First-principles data

Mg2Be8Se7S3 in P-4m2 | HSE06 | calculated lowest direct bandgap: 3.50 eV
In2MoO6 in Pbcn | HSE06 | calculated lowest direct bandgap: 3.27 eV
zinc-blende CdSe in F-43m | HSE06 | calculated lowest direct bandgap: 1.49 eV | calculated energy gap including spin-orbit interaction: 1.35 eV; vs measured: band gap 1.68 eV (zincblende, 300 K, direct), band gap 1.7 eV (sphalerite, 300 K, direct)
BaS3 in P-421m | HSE06 | calculated lowest direct bandgap: 2.47 eV | calculated energy gap including spin-orbit interaction: 2.45 eV; vs measured: BaS3 (P-421m): optical gap 2.6 eV (give or take 0.1, at room temperature, from a Tauc plot of transmittance, on a polycrystalline film), band gap 2.51 eV (nanostructure, diffuse reflectance)